Crystal, Symmetry, System, experiment, Method, Remark, Result
CdZn5Te6, "P3m1, trigonal", "Sb_Zn defect (site 4 of 5), 1/15 substitution", -, r2SCAN, -, largest spin moment on one atom 0.357 μB
GaAl6P3As4, "P-1, triclinic", "Ga_Al^0 defect (next to 1 As and 5 P), relative to the pure elements, supercell of 28 atoms", -, HSE06, doubtful: it includes the strain energy of another functional's geometry, formation energy 0.7 eV
AlB2-type niobium diboride, "P6/mmm, hexagonal", -, -, PBEsol, -, density of states within about 0.4 eV of the Fermi level 0.322 states/eV per atom
NbNi8, -, "(100)-oriented slab, slab thickness ca. 11 Å, Miller indices {110} in the underlying cubic lattice, Co substitution at the outermost Ni positions", -, HSE06, -, density of states within about 0.2 eV of the Fermi level 0.274 states/eV per atom; spin polarisation near the Fermi level -0.70 %; largest spin moment on one atom 2.297 μB
Cd3SSe2(010) surface, "Cc, monoclinic", 19.1 Å thick film, -, HISS, -, computed smallest direct gap 2.323 eV
Zn2In2O5(11-20) surface, "R3m, rhombohedral", 5.2 Å thick film, -, PBEsol, -, surface energy 1.0 J/m²
Mn2FeCo, "I-4m2, tetragonal", -, -, SevenNet-0 (machine-learned potential), -, volume 11 Å³ per atom
CdWSe4, "Pnc2, orthorhombic", -, -, revTPSS, -, density of states within about 0.4 eV of the Fermi level 0.411 states/eV per atom
LaMnAl11, P-1, "Zn substituting for Al (next to 10 Al), 1 in 22", -, r2SCAN, -, substitution energy -0.1 eV
Co4ZnGa3, R-3m, "(11-20) surface, 4.0 Å film", -, PBEsol, -, density of states within about 0.2 eV of the Fermi level 1.365 states/eV per atom; spin polarisation near the Fermi level -61.36 %; largest spin moment on one atom 1.260 μB
Mg2Si, Fm-3m, "Ca substituting for Mg, 1 in 16", -, r2SCAN, -, substitution energy -0.2 eV
Y5AuTe4, "I4/m, tetragonal", -, -, PET-OMAD-S (machine-learned potential), -, elastic constant C44 13.95 GPa; Poisson's ratio (Hill average) 0.301; longitudinal speed of sound in a polycrystal 3.757 km/s; transverse speed of sound in a polycrystal 2.003 km/s; elastic Debye temperature 220.7 K
HfO, P-62m, -, -, PBEsol, -, density of states within about 0.4 eV of the Fermi level 0.055 states/eV per atom
Ba4CaAl5Sn, P-6m2, "neutral Ba interstitial, 33-atom cell, from the pure elements", -, LDA, doubtful: it includes the strain energy of another functional's geometry, formation energy 1.2 eV
ordered Ge5Sn1.5Si0.5C, "Cm, monoclinic", -, -, r2SCAN, -, formation energy 0.4 eV per atom
ThCr2Si2-type BaRu2As2, I4/mmm, -, "band gap = 0 eV (metallic, no gap)", r2SCAN, -, computed band gap 0.0 eV
FeRh4ZnIn2, "P4/mmm, tetragonal", "Sn_In defect (site 1 of 2), 12.5% Sn-doped", -, SOGGA, -, density of states within about 0.4 eV of the Fermi level 0.554 states/eV per atom; spin polarisation near the Fermi level -53.41 %; net spin moment of the cell 17.39 μB; largest spin moment on one atom 3.238 μB
CuAl2-type iron distannide, -, "Ir_Fe defect, 1/8 substitution", -, PBEsol, not the ground state, substitution energy -0.5 eV
Sr2CdPAs, "Cmc21, orthorhombic", -, -, MS0, -, computed smallest direct gap 1.138 eV
potassium uranate(001) surface, "I4/mmm, tetragonal", 6.6 Å thick film, -, PBEsol, -, ionization potential 3.9 eV
ordered In0.25Al0.125Ga0.625P0.75Sb0.25, "Cm, monoclinic", -, -, r2SCAN, -, formation energy -0.3 eV per atom
diiron silicide(11-20) surface, "P-3m1, trigonal", 5.8 Å thick film, -, HSE06, -, density of states within about 0.2 eV of the Fermi level 0.222 states/eV per atom; spin polarisation near the Fermi level 3.42 %; largest spin moment on one atom 3.146 μB
Y2Ni2O7, "Fd-3m, cubic", "N_O defect (next to 2 Ni), 1/28 substitution", -, r2SCAN, -, substitution energy 3.8 eV
CuBS2, "I-42d, tetragonal", "Se_S defect, 1/16 substitution", -, HSE06, doubtful: it includes the strain energy of another functional's geometry, substitution energy 0.5 eV
Ca2IrZn6(0001) surface, "P-3m1, trigonal", 11.9 Å thick film, -, LDA, doubtful, density of states within about 0.2 eV of the Fermi level 0.426 states/eV per atom
V4AgGaC2(11-20) surface, "P-6m2, hexagonal", 7.2 Å thick film, -, PBEsol, -, work function 3.8 eV
BaSrTe2, P4/mmm, "(110) surface, 10.2 Å film", -, r2SCAN, -, electron affinity 2.4 eV
Zr3Fe2Ir(110) surface, "P4/mmm, tetragonal", 4.5 Å thick film, -, HISS, -, computed band gap 0.0 eV
Nb3B2, P4/mbm, "In substituting for Nb (6-fold site), 1 in 18", -, vdW-DF3-opt2, -, density of states within about 0.4 eV of the Fermi level 0.365 states/eV per atom
Ca2Cu6P5, "I4/mmm, tetragonal", -, -, r2SCAN, -, density of states within about 0.4 eV of the Fermi level 0.179 states/eV per atom
MgAs2P2, "P21/c, monoclinic", -, -, SCAN+rVV10, -, computed band gap 0.4 eV
Cu3TaSSe3, "R3m, rhombohedral", -, -, PBEsol, -, hole mass (harmonic mean over directions) 0.574 m_e; shear modulus (Hill average) 25.50 GPa; Young's modulus (Hill average) 63.32 GPa; elastic constant C11 75.62 GPa; elastic constant C12 22.53 GPa; elastic constant C13 26.85 GPa